DFT results

Formula  Space group  System  lab value  Functional  Remark  Result
C15 SmRh$_{2}$  -  -  saturation moment per atom 0.177 μB (cubic Laves)  vdW-DF3-opt2  4f moments left out  net magnetic moment 0.00 μB per atom
BiCdO$_{2}$Cl  P2$_{1}$/m  -  -  revPBE  it relaxed far from the starting structure  formation energy -1.11 eV per atom
δ-molybdenum mononitride  P6$_{3}$mc  -  volume 10.01 Å³/atom (diffraction)  r2SCAN+D4  -  volume 10.0 Å³ per atom
KAg11V4O16  Pbca  on the r2SCAN structure  -  HSE06 with spin-orbit coupling  -  calculated least direct gap 2.06 eV
SrGa2S4  Fddd  -  static permittivity 14 (orthorhombic)  r2SCAN0  -  static dielectric constant 8.2
Mo$_{2}$N (dimolybdenum nitride)  I4$_{1}$/amd  -  volume 11.76 Å³/atom (diffraction)  B3LYP  -  volume 12.2 Å³ per atom
ZrSeS  P3m1  -  -  HSE06  -  formation energy -1.65 eV per atom
PdH (palladium monohydride)  Fm$\bar{3}$m  -  bulk modulus 130 GPa (298 K, DAC XRD compression)  PBE+D3  -  bulk modulus 192 GPa
O'3-NaNiO2  C2/m  -  -  BLYP  -  formation energy -1.24 eV per atom
LiCrGe$_{2}$O$_{6}$ pyroxene  -  -  a = 9.792, b = 8.715, c = 5.335 Å (monoclinic pyroxene, low-temperature, 2 K, neutron powder diffraction, on the paper's own axes)  r2SCAN+U  -  lattice constant a 9.528 Å; lattice constant b 8.738 Å; lattice constant c 5.349 Å; cell angle β 103.00 degrees
TiBe$_{12}$ (titanium dodecaberyllide)  I4/mmm  -  bulk modulus 117 GPa  revPBE+D3  -  bulk modulus 145 GPa
Li$_{2}$GeO$_{3}$ (lithium metagermanate)  Cmc2$_{1}$  on the r2SCAN structure  refractive index 1.73 (orthorhombic, at 589 nm)  r2SCAN with independent particles and G0W0's gap, at 589 nm  -  refractive index 1.63; birefringence 0.0257
SrGeO3  Pm-3m  -  -  HSEsol  -  lattice constant a 3.764 Å
UO$_{2}$ (uranous oxide)  Fm$\bar{3}$m  -  a = 5.465 Å  vdW-DF2  -  lattice constant a 5.587 Å
BaGa$_{2}$Ge$_{2}$O$_{8}$  P2$_{1}$/c  -  -  GGA-PBE  -  electronic permittivity 3.07
LiGaO$_{2}$ (lithium metagallate)  Pna2$_{1}$  -  refractive index 1.7477 (single crystal, at 500 nm, least principal value)  PBE0  of the electrons alone, at long wavelengths  refractive index 1.72; birefringence 0.0286